In<sub>3</sub>Ga<sub>3</sub>STe<sub>5</sub> [Cm] / r²SCAN+D3(BJ) / calculated minimum vertical band gap 0.981 eV
ordered Cd<sub>0.25</sub>Mg<sub>0.5</sub>Hg<sub>0.25</sub>S<sub>0.75</sub>Se<sub>0.25</sub> [Amm2] / PBEsol / volume 25 Å³ per atom
TaMo<sub>10</sub> [C2/m] / HSE06 (remark: doubtful: it includes the strain energy of another functional's geometry) / ΔE<sub>f</sub> 0.0 eV/atom
VNi [P4/nmm], (101) surface, 10.3 Å film / HSE06 / DOS within ~0.2 eV of E<sub>F</sub> 0.553 states/eV per atom
HgPb<sub>2</sub>Br<sub>4</sub>(110) slab [C2/m], 4.2 Å film / HSE06 / calculated minimum vertical band gap 3.128 eV
ilmenite-type ZnSnO<sub>3</sub> / AM05 / calculated largest eigenvalue gap in the neighborhood of the Fermi level 1.636 eV / calculated gap between the highest occupied and lowest unoccupied levels 1.636 eV; vs expt.: band gap = 3.7 eV (powder, optical absorption)
Hf2Cr3Ir [P63/mmc], neutral Ir vacancy, 36-atom cell, from the pure elements / PBEsol / E<sub>f</sub> 5.0 eV
Ti3MoNi2 [P4/mmm], (110) surface, 8.7 Å film / r2SCAN / calculated band-gap energy 0.0 eV
CaSn<sub>2</sub>O<sub>3</sub> [Pnma] / HISS / calculated minimum vertical band gap 2.550 eV
La<sub>2</sub>VRh<sub>3</sub>As<sub>4</sub> [P-4m2], neutral La monovacancy, 30-atom cell, from the pure elements / r2SCAN / E<sub>f</sub> 4.7 eV
Ru6Pt [C2/m] / PBEsol / lattice constant a 8.884 Å / cell parameter along the b axis 2.673 Å / c lattice constant 8.050 Å / ρ 14.00 g/cm3 / average distance from each atom to its closest neighbor 2.639 Å / angle between the a and c axes of the conventional cell 95.78 deg
delafossite CuAlO2 [R-3m], W substituting for Cu, 1 in 16 / HSEsol / calculated gap between the highest occupied and lowest unoccupied levels 1.288 eV / net magnetic moment of the simulation cell (spin only) 4.993 μB / largest atomic spin magnetic moment 2.991 μB
Co<sub>4</sub>Ni<sub>3</sub>Pt<sub>3</sub> [Cmmm] / PBEsol (remark: doubtful: it relaxed to a cell whose proportions differ from the given one's by over 8%) / bulk modulus K 244 GPa
cinnabar-type HgO, Ge dopant on a Hg site, 1 in 12 / LDA / calculated largest eigenvalue gap in the neighborhood of the Fermi level 0.294 eV / calculated gap between the highest occupied and lowest unoccupied levels 0.000 eV; vs expt.: undoped HgO (Pnma): band gap = 2.2 eV
hexagonal WO3 [P6/mmm], Mn substituting for W, 1 in 6 / r²SCAN+rVV10 (remark: doubtful: the moment doesn't fit the electron count, so bands are partly filled on this k-mesh) / net magnetic moment of the simulation cell (spin only) 4.12 μB / largest atomic spin magnetic moment 2.251 μB
Sc<sub>4</sub>Rh<sub>2</sub>PdZn [R-3m] / r2SCAN / DOS within ~0.4 eV of E<sub>F</sub> 0.554 states/eV per atom
Zr<sub>2</sub>Ni<sub>2</sub>GaSb [I-42d] / r2SCAN (remark: doubtful) / conduction-band effective mass 0.64 m_0
TiAuAl(100) slab [I4mm], 8.8 Å film / r²SCAN+rVV10 (remark: doubtful: it includes the strain energy of another functional's geometry) / surface energy 2.0 J/m²
FeRh4Si2 [R-3m], (10-11) surface, 3.5 Å film / HSE06 / calculated band-gap energy 0.0 eV
Rh2CuAl8 [C2/m] / r2SCAN / minimum atomic pair distance r<sub>min</sub> 2.468 Å
Sr2Cu3O5 [Cmmm], (100) surface, 3.9 Å film / r²SCAN+D3(BJ) / DOS within ~0.2 eV of E<sub>F</sub> 0.451 states/eV per atom
Ni<sub>2</sub>B(001) slab [Pnma], 9.3 Å film / LDA / electron work function 5.2 eV
W5Si3 [C2/c] / r2SCAN (remark: doubtful: a label or description may not fit the structure that was computed) / lattice constant a 10.81 Å
ordered In<sub>0.75</sub>Al<sub>0.25</sub>P<sub>0.75</sub>As<sub>0.25</sub> [Pmm2], neutral As monovacancy, 32-atom cell / r2SCAN / mean outward displacement of first-shell atoms from the defect site -0.281 Å / maximum displacement of a host atom from its unrelaxed position 0.521 Å